Computed values

1. CoGe [P6₃/mmc]: r²SCAN calculated band gap 0.00 eV [expt.: CoGe (P213): band gap 0 eV (metallic, no gap)]
2. Pb₂MgCaP₄ [I4̄]: GGA-PBEsol calculated band gap 0.50 eV
3. SnTiZrPb₃O₉ [Cm]: HSE calculated band gap 3.68 eV
4. Rh₂MnMg [Fm3̄m]: HSE (remark: not the ground state) calculated band gap 0.00 eV
5. InScS₂ [R3̄m]: B1WC calculated band gap 0.86 eV
6. Ni₂AgCu₅ [I4/mmm]: r²SCAN calculated band gap 0.00 eV
7. C₅FeS₅ [C2/c]: r²SCAN calculated band gap 2.12 eV
8. Ti₇C₂N₅ [C2/m], at 4 GPa: DFT-LDA calculated band gap 0.00 eV
9. CrGeO3 [Pmma], no spin: HSE calculated band gap 0.00 eV
10. Pb₂Mg₂CsAs₃ [Pmmm]: HSE calculated band gap 0.00 eV
11. CuPtNiTi [Pmmm], at 6 GPa: LDA+SOC calculated band gap 0.00 eV
12. PdCo₂TiSi₄ [Pm]: OFR2 calculated band gap 0.00 eV